Simulation summary

## monoclinic PbGe$_{3}$SSe$_{3}$ (space group Cm, No. 8)
r²SCAN+rVV10 results
calculated band gap: 0.6 eV

## Ba2HfGeO6 (space group P4/mmm)
GW (G0W0 from HSE06) results
calculated band gap: 5.4 eV

## Ag4Al3 (space group I4mm), +2.4% biaxial strain in the (001) plane
WC results
calculated band gap: 0.0 eV

## orthorhombic MgYNO (space group Pca2$_{1}$, No. 29)
LDA results
calculated band gap: 0.7 eV

## tetragonal Hf$_{3}$Ge$_{2}$ (space group P4/mbm, No. 127), under biaxial strain of -3.6% in the (001) plane
SG4 results
calculated band gap: 0.0 eV
experiment: unstrained Hf3Ge2 (P4/mbm): band gap 0 eV (metallic, no gap)

## orthorhombic Sc$_{5}$SeS$_{4}$ (space group Immm, No. 71), -1.5% [100] uniaxial strain, lateral dimensions fixed
HSEsol results
calculated band gap: 0.0 eV

## monoclinic HfTiPt$_{2}$S$_{8}$ (space group P2/m, No. 10)
r²SCANh results
calculated band gap: 1.2 eV

## rhombohedral W$_{2}$As$_{2}$Se (space group R$\bar{3}$m, No. 166)
r²SCAN+D3(BJ) results
calculated band gap: 0.0 eV

## triclinic Ca$_{5}$MgIr$_{2}$O$_{12}$ (space group P1, No. 1)
HSE06 results
calculated band gap: 1.8 eV

## orthorhombic Co$_{5}$Ni$_{3}$Fe$_{2}$ (space group Amm2, No. 38), lattice fixed to that of Co$_{5}$Ni$_{3}$Pt$_{2}$
HSE06 results
calculated band gap: 0.0 eV

## hexagonal Sc$_{2}$PAs (space group P6$_{3}$/mmc, No. 194)
optB88-vdW results
calculated band gap: 0.0 eV

## rhombohedral La$_{2}$SnBr$_{2}$ (space group R$\bar{3}$m, No. 166)
DD-r²SCANH results
calculated band gap: 0.7 eV

## RuMoS4Cl (space group P4/nmm)
LDA results
calculated band gap: 0.0 eV

## triclinic RbB$_{3}$S$_{5}$ (space group P1, No. 1)
r²SCAN50 results
calculated band gap: 6.2 eV

## C4Cl4S3 (space group P-1)
HSE06+D3 results
calculated band gap: 3.2 eV

## trigonal MgCdS$_{2}$ (space group P3m1, No. 156), lattice fixed to that of MgZnS$_{2}$
HSE06 results
calculated band gap: 3.4 eV

## tetragonal CoV$_{2}$Si$_{2}$ (space group P4/mbm, No. 127)
r2SCAN results
calculated band gap: 0.0 eV

## rhombohedral niobium disulphide (space group R$\bar{3}$m, No. 166), uniaxial strain ∥ [11$\bar{2}$0]: -3%
HSE06+D3(BJ) results
calculated band gap: 0.0 eV
experiment: unstrained NbS2 (2H, P63/mmc): band gap 0 eV (a metal, no gap)

## tetragonal Pt$_{6}$InSb (space group P4/mmm, No. 123), lattice fixed to that of Ni$_{6}$InSb
HSE12s results
calculated band gap: 0.0 eV

## monoclinic C$_{10}$H$_{6}$O$_{6}$ (space group C2/c, No. 15), at p = 6 GPa
DD-PBE0 results
calculated band gap: 3.7 eV

## monoclinic La$_{4}$Pt$_{2}$Pd$_{2}$As$_{3}$P (space group C2, No. 5), +2% biaxial strain in (001), no Poisson relaxation
HSE06 results
calculated band gap: 0.0 eV

## MnNi10 (space group C2/m), +3.6% uniaxial strain along [010]
vdW-DF2 results
calculated band gap: 0.0 eV

## URh2Si2 (space group #139)
HSE06 results
calculated band gap: 0.0 eV

## orthorhombic Y$_{2}$HfO$_{5}$ (space group Cmcm, No. 63)
PBEsol results
calculated band gap: 4.2 eV